DFT-r2SCAN gives SnF$_{2}$ in Ama2, orthorhombic a r2SCAN electronic dielectric constant of 3.15.

DFT-r2SCAN predicts that NbSe2I2 in C2/m has a r2SCAN electronic dielectric constant of 6.87.

DFT-r2SCAN gives Mg3TeO6 in R-3 a r2SCAN electronic dielectric constant of 3.12.

DFT-r2SCAN gives αII-VO(PO$_{4}$) a r2SCAN electronic dielectric constant of 4.21.

DFT-r2SCAN gives B2O3 in P41212 a r2SCAN electronic dielectric constant of 2.45.

DFT-r2SCAN predicts that Li$_{5}$PSe$_{4}$Cl$_{2}$ in Amm2, orthorhombic has a r2SCAN electronic dielectric constant of 4.23.

DFT-r2SCAN predicts that TlSbS2 in C2/c has a r2SCAN electronic dielectric constant of 9.16. As measured, TlSbS2 (P-1) has an electronic permittivity of 10.732 (300 K, refractive index dispersion).

DFT-r2SCAN gives Cs$_{2}$GeI$_{2}$Br$_{2}$ in Fmm2, orthorhombic a r2SCAN electronic dielectric constant of 4.19.

DFT-r2SCAN gives TlIn(BO$_{3}$)$_{2}$ in R-3, rhombohedral a r2SCAN electronic dielectric constant of 3.88.

DFT-r2SCAN gives TeO$_{2}$ in Pna2$_{1}$, orthorhombic a r2SCAN electronic dielectric constant of 4.26. Experimentally, TeO2 (alpha, tetragonal paratellurite, P41212) has an electronic permittivity of 5.38 (single crystal, along c, 300 K, FT-IR reflectance).

DFT-r2SCAN gives Li$_{3}$(OH)$_{2}$I in Pmmn, orthorhombic a r2SCAN electronic dielectric constant of 2.69.

DFT-r2SCAN predicts that RbIBr$_{2}$ in Pnma, orthorhombic has a r2SCAN electronic dielectric constant of 3.91.

DFT-r2SCAN gives Ni$_{2}$P$_{3}$S in P-1, triclinic a r2SCAN electronic dielectric constant of 18.12.

DFT-r2SCAN predicts that Sr$_{3}$SnS$_{4}$ in R3m, rhombohedral has a r2SCAN electronic dielectric constant of 6.07.

DFT-r2SCAN gives Li$_{3}$GaGeO$_{5}$ in Pna2$_{1}$, orthorhombic a r2SCAN electronic dielectric constant of 2.95.

DFT-r2SCAN gives LiCuGa$_{2}$Te$_{4}$ in I-4, tetragonal a r2SCAN electronic dielectric constant of 8.83.

DFT-r2SCAN gives La3In3SnTe7 in R3 a r2SCAN electronic dielectric constant of 12.39.

DFT-r2SCAN predicts that TlCl in Pm-3m has a r2SCAN electronic dielectric constant of 5.11. Measurements on it find an electronic permittivity of 5 (square of refractive index, labelled sodium D line).

DFT-r2SCAN gives pyrostilpnite (Ag$_{3}$SbS$_{3}$) a r2SCAN electronic dielectric constant of 8.30.

DFT-r2SCAN gives BaPbS$_{2}$ in Pm, monoclinic a r2SCAN electronic dielectric constant of 7.12.

DFT-r2SCAN gives TlBAs$_{2}$ in I-42d, tetragonal a r2SCAN electronic dielectric constant of 17.88.

DFT-r2SCAN predicts that LiMg$_{2}$AlTe$_{4}$ in I-4, tetragonal has a r2SCAN electronic dielectric constant of 5.28.

DFT-r2SCAN gives PbS in Cmcm, orthorhombic a r2SCAN electronic dielectric constant of 12.10. In experiments on PbS (NaCl type, Fm-3m), the electronic permittivity is 17.2 (300 K).

DFT-r2SCAN gives CsTl$_{3}$I$_{4}$ in Cmmm, orthorhombic a r2SCAN electronic dielectric constant of 4.50.